DFT results

Calculations on orthorhombic SiS2 with optB86b-vdW yield a volume of 24.2 Å³/atom. Experimentally, SiS2 (Ibam) has a volume of 24.65 Å³/atom (diffraction).
With PBE0, we obtain for BaCu2GeS4 (P3_121) (on the r2SCAN structure) a computed least direct gap of 3.06 eV. In experiments on it, the band gap is 2.49 eV (UV-vis diffuse reflectance).
Calculations on BaZnF4 (Cmc2_1) with HSEsol yield an isotropic shear modulus of 27.9 GPa, an isotropic Young's modulus of 73.2 GPa, an isotropic Poisson's ratio of 0.312, an elastic constant C11 of 147 GPa, an elastic constant C12 of 46.6 GPa and an elastic constant C13 of 71.4 GPa.
Calculations on L12 FePd3 (Pm-3m) with DFT-PBEsol yield an energy of formation of -0.08 eV/atom. Experiment gives FePd3 (Pm-3m) a formation enthalpy of -63.99 kJ/mol (high-temperature direct synthesis calorimetry).
Calculations on CeSi (Pnma) with r2SCAN+D4 yield an energy of formation of -0.74 eV/atom.
With hybrid DFT (HSE06), we obtain for CdSnP2 chalcopyrite a static permittivity of 12.4. In experiments on CdSnP2 (I-42d), the static permittivity is 11.8 (chalcopyrite, 300 K, unpolarized, infrared).
With OFR2, Reuss's bound, as under hydrostatic pressure, we obtain for sylvanite (AgAuTe4) a bulk modulus of 33 GPa. Measurements on it find a bulk modulus of 41.1 GPa (low-pressure monoclinic P2/c, single crystal, 300 K, high-pressure XRD).
With r2SCAN0, we obtain for rock-salt RbH a volume of 26.9 Å³/atom. Experimentally, it has a volume of 27.35 Å³/atom (298 K, diffraction).
With LAK, we obtain for Tl4PbTe3 (I4/mcm) a lattice constant a of 9.263 Å and a lattice constant c of 13.933 Å. In the lab, Tl4PbTe3 (I4/mcm) shows a = 8.841, c = 13.056 Å (tetragonal, X-ray diffraction).
Calculations on perovskite KMgF3 (Pm-3m) with HSE06+D3 yield a highest phonon at Γ with LO-TO splitting of 576 cm⁻¹.
With revTPSS, we obtain for perovskite NaOsO3 a spin moment of Os of 0.83 μB. Experimentally, it has an ordered moment of 1 μB (for Os, by neutrons and x-rays).
With rVV10, we obtain for CdI2-type HfTe2 a volume of 31.6 Å³/atom.